Calculated properties

GaAlS₂Se (space group Cm), (100) biaxial strain, ε = +0.5% by SG4 => wavenumber of the lowest-lying optical phonon at the Brillouin zone centre (negative if imaginary) 81.38 cm^-1, relative permittivity ε_r (electronic contribution, averaged over directions) 6.081, directionally averaged long-wavelength refractive index 2.466
w-BN (space group P6₃mc), (11-20) biaxial strain, ε = -0.5% by PBEsol+D3(BJ) => computed minimum direct energy gap 8.213 eV; vs measured: BN (hexagonal layered, P63/mmc): smallest direct gap = 6.36 eV (film, 300 K, photocurrent excitation spectroscopy)
ordered Mg₀.₅Cd₀.₅Te (space group P-4m2), (001) biaxial strain, ε = +3% by GGA-PBEsol => strain energy per atom 6.396 meV per atom, average in-plane normal stress (+ tensile, − compressive) 1.007 GPa
BaLa₂Ni (space group R3m) by r²SCAN (remark: without LO-TO splitting) => highest-frequency Γ mode without LO–TO splitting 143 cm^-1
Ru₂Cu₃ (space group I4/mmm) by GGA-PBEsol => elastic modulus C33 253.6 GPa, elastic modulus C44 117.5 GPa, Hill-averaged Poisson ratio 0.367, isotropic aggregate V_P 5.433 km/s, transverse sound velocity v_t of the polycrystalline aggregate 2.493 km/s, θ_D from elastic constants 362.3 K
ordered Ge₀.₂Si₀.₈C (space group I-4), in the unit cell of SnSi₄C₅ by GFN1-xTB (tight binding) => computed minimum direct energy gap 2.478 eV
AgInTe2 (space group R3m) by PBEsol+D3(BJ) => E_form -0.1 eV/atom; vs measured: AgInTe2 (I-42d): formation enthalpy = -123 kJ/mol
Ga₂AlNP₂ (space group Imm2), (001) biaxial strain, ε = -3% by revPBE0 => computed energy gap 1.6 eV
C₂Cl₄S₂ (space group P2₁/c), at a pressure of 1.5 GPa by HSE06+D3(BJ) (remark: without LO-TO splitting) => highest-frequency Γ mode without LO–TO splitting 892 cm^-1
GeSi₃C₃Sn (space group Pmm2) by rVV10 => E_form 0.1 eV/atom
LiIrSe₂ (space group R-3m), in the unit cell of LiIrS₂ by MACE-MPA-0 (machine-learned potential) => wavenumber of the lowest-lying optical phonon at the Brillouin zone centre (negative if imaginary) 172.9 cm^-1
AgGaSe2 (space group P-4m2), +1.6% uniaxial strain along [110] by r²SCAN => wavenumber of the lowest-lying optical phonon at the Brillouin zone centre (negative if imaginary) 39.39 cm^-1, isotropic average of the lattice thermal conductivity tensor at room temperature 1.595 W/m·K, phonon thermal conductivity perpendicular to the c-axis at room temperature 1.868 W/m·K, phonon thermal conductivity along the c-axis at room temperature 1.047 W/m·K, orientation-averaged phonon thermal conductivity at room temperature for isotopically pure material 1.605 W/m·K; vs measured: unstrained AgGaSe2 (I-42d): thermal conductivity = 1.1 W/(m K) (single crystal, in the basal plane), thermal conductivity = 1 W/(m K) (single crystal, along c); unstrained AgGaSe2 (I-42d): thermal conductivity = 1.1 W/(m K) (295 K, earlier value)
NbRu5 (space group P-62m) by r²SCAN => D_calc 11.66 g/cc, average distance from each atom to its closest neighbor 2.679 Å, a-axis lattice constant 4.760 Å, length of lattice vector c 4.341 Å, average of the 12 shortest interatomic distances from the Nb site 2.739 Å
Bi₂Sn₂O₇ (space group C2/m) by MACE-MPA-0 (machine-learned potential) => E_form -1.5 eV/atom
PdS2Cl6 (space group P-1), at 3 GPa by LAK => computed energy gap 1.8 eV
CsCl-type MnPd, under +5.4% shear between [110] and [001] by PBEsol+SOC (remark: not the ground state) => computed energy gap 0.0 eV; vs measured: unstrained MnPd (P4/mmm): band gap = 0 eV (metallic, no gap)
YAu₂Ge₂ (space group I4/mmm) by r²SCAN+rVV10 => E_form -0.5 eV/atom
Ca₂Zr₂PbGeO₁₀ (space group P1) by EV93 => conduction-band effective mass 0.99 m_0
Mg₂Cd₃S₃Te₂ (space group R3m), ε_[11-20] = -0.8%, uniaxial by PET-OMat-S+D3(BJ) (machine-learned potential) => atomic volume 28 Å3/atom
RbTlS (space group R3m) by GGA-PBEsol => wavenumber of the lowest-lying optical phonon at the Brillouin zone centre (negative if imaginary) 65.10 cm^-1, relative permittivity ε_r (electronic contribution, averaged over directions) 5.687, directionally averaged long-wavelength refractive index 2.385
WRuAl (space group P3₁12) by PBEsol+DMFT => largest lasting magnetic moment of any d shell in the paramagnetic regime 0.083 Bohr magnetons, largest instantaneous d-shell moment m_inst 1.511 Bohr magnetons, QP mass enhancement 1.088
CaCuGe (space group P-6m2) by r²SCAN+SOC => E_form -0.5 eV/atom
TiFe₂Sn (space group Fm-3m), in the unit cell of TiRu₂Sn by WC (remark: doubtful) => net spin moment 0.6 μ_B/atom
CdSbP (space group C2) by B3LYP => bulk modulus B 32 GPa
InAl₂N₃ (space group P3m1) by GGA-PBEsol => atomic volume 12 Å3/atom
Ge₃Si₁₁ (space group R3m) by r²SCAN => hole effective mass (harmonic mean over directions) 0.193 m_0
ZnSeF (space group C2), (001) biaxial strain, ε = +1.6% by r²SCAN => atomic volume 22 Å3/atom
Mg₂CdZnS₄ (space group R3m) by GGA-PBEsol (remark: without LO-TO splitting) => highest-frequency Γ mode without LO–TO splitting 369 cm^-1
ordered Sn₀.₂₅Si₀.₇₅ (space group P3m1) by GGA-PBEsol => atomic volume 23 Å3/atom
BaGaAs (space group P3m1) by DFT-LDA => wavenumber of the lowest-lying optical phonon at the Brillouin zone centre (negative if imaginary) 112.6 cm^-1
MgZnO2 (space group R3m), at 2 GPa by ωB97X => computed minimum direct energy gap 8.431 eV; vs measured: MgZnO2 (alloy, P63mc): band gap = 4.5 eV (film)
ordered Zn₀.₅Hg₀.₅S (space group P3m1) by r²SCAN+SOC => computed minimum direct energy gap 0.640 eV